Calculated properties

At the r²SCAN level, Ca2InNb3O10 (calcium indium niobium oxide) (P21/m) shows a volume of 14.1 Å³ per atom.
According to r²SCAN, VCr4 (I4/m) has a formation energy of 0.02 eV per atom.
At the r²SCAN level, MgBe8C3N2 (P-3m1) shows a volume of 7.0 Å³ per atom.
According to r2SCAN+rVV10, As6S5 (P1) has a volume of 25.7 Å³ per atom.
According to r²SCAN, ThCuAsO (P4/nmm) has a formation energy of -2.11 eV per atom.
At the r2SCAN+rVV10 level, the (110) facet of Cu2HfI6 (copper hafnium iodide) (P21/c) shows a surface energy of 0.16 J/m².
According to r²SCAN, K2BeSiH6 (P3m1) has a magnetic moment of 0.00 μB per atom.
At the r²SCAN level, the (0001) surface of MnAg3In2 (P-3m1) shows a surface energy of 0.80 J/m².
At the r²SCAN level, the (010) facet of Pr5InAs4 (praseodymium indium arsenide) (Cmcm) (remark: on the Pr side of (010), next to In and Pr) shows a barrier to splitting gaseous H2 in r2SCAN of 0.07 eV, a barrier to splitting adsorbed H2 in r2SCAN of 0.17 eV and a transition-state energy for splitting H2 in r2SCAN of 0.07 eV.
At the r²SCAN level, Zr3PS4 (P63/mmc) shows a bulk modulus of 32 GPa.
According to r2SCAN+rVV10, a neutral Ag vacancy in Na4AgCl6 (Cc) (Ag-rich) has a formation energy of 2.57 eV.
At the r²SCAN level, Ag16Cu7Rh(PO4)8 (P1) (remark: the magnetic order is undecided) shows a largest atomic moment of 1.08 μB, a magnetisation of 0.03 T and a lead of parallel spins over the best other order of 0.0 meV per magnetic atom.
According to r²SCAN, AlB2-type LuB2 (P6/mmm) has a bulk modulus of 183 GPa.
According to r²SCAN, the (0001) facet of PbBi2S4 (lead bismuth sulfide) (R-3m) has an ionization energy of 6.59 eV.
According to r2SCAN+rVV10, WMoO6 (tungsten molybdenum oxide) (P21/m) has a formation energy of -2.16 eV per atom.
At the r2SCAN+rVV10 level, ZnBeS2 (zinc beryllium sulfide) (I-42d) shows a bulk modulus of 90 GPa.
According to r²SCAN, Mg3Ni20Si6 (magnesium nickel silicide) (Fm-3m) has a volume of 11.8 Å³ per atom.
According to r2SCAN+rVV10, the (110) facet of CaIr2B2 (calcium iridium boride) (Fddd) has a surface energy of 1.97 J/m².
According to derived from HSE06, and from the study of doping limits (r2SCAN+rVV10, against HSE06's band edges), Zn3Ga2Al4Se12 (zinc gallium aluminum selenide) (C2) has a span between the two doping limits of 0.60 eV.
At the r²SCAN level, B2 MgRh shows a density of 7.17 g/cm³, an energy above competing phases of -62 meV/atom, a cohesive energy of 4.04 eV/atom and a states at Fermi level of 0.45 per eV per atom.
According to r²SCAN, BeB10C4(11-2) (C2) (remark: may be polar) has a surface energy of 2.51 J/m².
When Mg2As2O7 (C2/m) is measured, the volume is 11.77 Å³/atom (diffraction). According to r²SCAN, magnesium pyroarsenate (Mg2As2O7) (C2/c) has a volume of 11.8 Å³ per atom.
According to r2SCAN+rVV10, LaPa3C4 (P4/mmm) has a magnetic moment of 0.00 μB per atom.
According to RPBE, the (001) surface of Mo4SiB4 (P-4m2) has an adsorption energy of O by RPBE of -0.05 eV.
According to r2SCAN+rVV10, LiVO2(OH)2(111) (C2) (remark: may be polar) has a surface energy of 0.46 J/m².
According to r2SCAN+rVV10, CsSn7Se12S2 (P-3) has a bulk modulus of 16 GPa.
According to vdW-DF-cx, intermetallic Pd8Cu7In3 (Cmmm) has a density of 10.60 g/cm³, an energy above competing phases of 42 meV/atom and a states at Fermi level of 0.27 per eV per atom.
At the r²SCAN level, Lu8Hf6O23 (P1) (no spin) shows a volume of 12.8 Å³ per atom.
At the r2SCAN+rVV10 level, Cs5BiTaO3 (cesium bismuth tantalum oxide) (Cmc21) (nonmagnetic calculation) shows a formation energy of -1.61 eV per atom.
At the r²SCAN level, KSc2Hf4B10O2 (P-6m2) shows a magnetic moment of 0.00 μB per atom.
According to optB86b-vdW, CuIrTe2 (copper iridium telluride) (R3m) has a volume of 23.0 Å³ per atom.
At the r²SCAN level, intermetallic YPd3Ag2Hg (Cmmm) shows a density of 11.04 g/cm³, a cohesive energy of 3.70 eV/atom and a states at Fermi level of 0.193 per eV per atom.